Q: What does SevenNet-l3i5 (machine-learned potential) give for MgSb2O6 (space group C2/m)?
A: The B_0 is 95 GPa.

Task: estimate the PET-MAD-S 1.6 (machine-learned potential) result for GeS2 (space group Pnnm).
Answer: lowest ω_opt(Γ) (< 0 if imaginary) -121.2 cm⁻¹

Q: What does PBEsol give for FeRh2In (space group R-3m) (remark: not the ground state)?
A: The density of states N(E) averaged over approximately E_F ± 0.4 eV is 0.928 states/eV per atom, the frequency of the highest optical mode at Γ in the computed cell is 218.6 cm⁻¹ and the highest spin magnetic moment among all atomic sites is 3.309 μB.

Task: estimate the SevenNet-l3i5 (machine-learned potential) result for Pb2AlNbO6 (space group Fm-3m).
Answer: isotropic Poisson ratio (VRH) 0.299, polycrystalline longitudinal sound velocity 5.718 km s⁻¹, transverse elastic wave velocity in the polycrystal 3.059 km s⁻¹ and Debye temperature Θ_D from the average sound velocity 438.1 K

Task: estimate the r2SCAN result for Cd2Zn3Se4Te (space group Imm2).
Answer: heat of formation -0.74 eV/atom

Task: estimate the MS0 result for Fr4AuBr3 (space group Cmmm).
Answer: average volume per atom 51.4 Å3/atom

Task: estimate the HSE06 result for Cs2AuAs (space group Cmcm) (ε_biax = -0.75% in the (001) plane).
Answer: computed energy gap 1.49 eV

Task: estimate the PBEsol result for CsRb3Fe2O4 (space group Amm2) (remark: without LO-TO splitting).
Answer: highest-frequency Γ mode without LO–TO splitting 761 cm⁻¹

Task: estimate the HSE06 result for Ga4C3 (space group R-3m) (ε_biax = -0.8% in the (0001) plane).
Answer: lowest ω_opt(Γ) (< 0 if imaginary) 102.7 cm⁻¹

Task: estimate the SevenNet-l3i5 (machine-learned potential) result for Ni2AgCuIn2 (space group P3m1) (ε_biax = -3% in the (11-20) plane) (remark: without LO-TO splitting).
Answer: highest-frequency Γ mode without LO–TO splitting 215 cm⁻¹

Task: estimate the r2SCAN result for MgZn5Se4Te2 (space group P3m1).
Answer: electron effective mass m* 0.15 m0

Q: What does HSE06 give for Mg2AgGaS4 (space group I-42m)?
A: The computed energy gap is 3.29 eV.

Task: estimate the r2SCAN result for MgAg2Se4 (space group I4_1/a) (remark: doubtful: two programs disagree under PBEsol).
Answer: lattice parameter c 12.54 Å

Q: What does PBEsol give for BaNb2O6 (space group C2/m) (uniaxial strain ε = -0.8% along [001])?
A: The average volume per atom is 15.4 Å3/atom.
When unstrained BaNb2O6 (P21/c) is measured, the volume is 13.86 Å³/atom (diffraction).

Task: estimate the SevenNet-l3i5+D3(BJ) (machine-learned potential) result for InBN2 (space group P-4m2) (uniaxial strain ε = -1.5% along [001]).
Answer: average volume per atom 10.1 Å3/atom

Task: estimate the mBEEF result for CaZn2SSe2 (space group I-4m2).
Answer: electron effective mass m* 0.23 m0

Task: estimate the PBEsol result for FeNi2S4 (space group C2/m) (remark: doubtful: it relaxed to a cell whose proportions differ from the given one's by over 8%).
Answer: lowest ω_opt(Γ) (< 0 if imaginary) 78.55 cm⁻¹

Q: What does PET-OMat-S (machine-learned potential) give for TaAgAl2 (space group P4/mmm)?
A: The heat of formation is -0.15 eV/atom.

Q: What does HISS give for Ta2Zr5 (space group I4/mmm) (remark: without LO-TO splitting)?
A: The highest-frequency Γ mode without LO–TO splitting is 179 cm⁻¹.

Task: estimate the HSE06 result for rock-salt VC (space group Fm-3m) (+2.25% shear strain between [110] and [001]).
Answer: density of states N(E) averaged over approximately E_F ± 0.2 eV 0.410 states/eV per atom, mean Fermi velocity ⟨v_F⟩ 6.340 10⁵ m/s, strain energy 2.452 meV/atom and shear stress τ 4.322 GPa

Q: What does PBEsol give for Ca3HfZr2N6 (space group C2/m) (remark: doubtful)?
A: The electron effective mass m* is 0.24 m0.

Task: estimate the PET-OMat-S (machine-learned potential) result for ZrSnO4 (space group I-4m2) (ε_biax = +2.4% in the (001) plane).
Answer: lowest ω_opt(Γ) (< 0 if imaginary) 132.4 cm⁻¹, orientation-averaged phonon thermal conductivity at room temperature 14.44 W m⁻¹ K⁻¹, lattice contribution to the thermal conductivity normal to the c axis at room temperature 16.64 W m⁻¹ K⁻¹, c-axis κ_lat at room temperature 10.04 W m⁻¹ K⁻¹ and Tr(κ_L)/3 at room temperature with zero isotopic mass variance 14.66 W m⁻¹ K⁻¹

Q: What does PBEsol+D3 give for ZnInAsSe (space group R3m)?
A: The lowest ω_opt(Γ) (< 0 if imaginary) is 45.55 cm⁻¹.

Q: What does PET-MAD-S 1.6 (machine-learned potential) give for NiAs-type ScTe (remark: without LO-TO splitting)?
A: The highest-frequency Γ mode without LO–TO splitting is 220 cm⁻¹.